Crystal; Space group; System; Method; Remark; Result; measured
FeMoSi2; P21; +2% biaxial strain in the (001) plane; PBEsol; -; cell volume per atom 12.8 Å³ per atom; -
Li8VO6; R-3; -; PBEsol; -; largest on-site spin moment 0.822 Bohr magnetons; -
ScPb2NbO6; Pmm2; +1.5% uniaxial strain along [010]; r²SCAN; -; "maximum first-shell bond length around oxygen 2.247 Å; avg. transverse strain εT -0.517 %"; -
silica; C2; +1% isotropic strain within the (001) plane; LDA; -; calculated minimum vertical band gap 6.497 eV; unstrained SiO2 (P42/mnm): optical gap = 8.75 eV (single crystal, 290 K, optical absorption threshold)
CuPtFe6; P4/mmm; -; PET-OMat-S (machine-learned potential); -; formation energy 0.02 eV/atom; -
CrWTaN3; P-6; -; r²SCAN; -; "near-Fermi-level density of states (DOS, window half-width ≈ 0.2 eV) 0.344 states/eV per atom; spin polarisation in the vicinity of the Fermi level 71.76 %; largest on-site spin moment 2.460 Bohr magnetons"; -
spiroffite-type Co2Te3O8; -; -; r²SCAN; -; total magnetic moment per atom 0.00 Bohr magnetons per atom; -
boron nitride; P-6m2; -1.5% isotropic strain within the (0001) plane; LDA; doubtful; harmonic average of the effective mass of holes over crystal directions 0.859 m_e; -
tungsten trioxide; Pm-3m; +2% (110) biaxial strain, out-of-plane dimension fixed; PBEsol; -; "E_strained − E_unstrained 18.03 meV atom⁻¹; ⟨σ∥⟩ (tension positive) 10.43 GPa"; -
BiSbS3; -; atomically thin sheet; SCAN; -; calculated minimum vertical band gap 1.419 eV; -
FeCrBr4; Cm; -; vdW-DF2; -; cell volume per atom 28.3 Å³ per atom; -
Ni7PtCo2Fe2; Pmm2; -; PET-OMat-S (machine-learned potential); -; incompressibility 191 GPa; -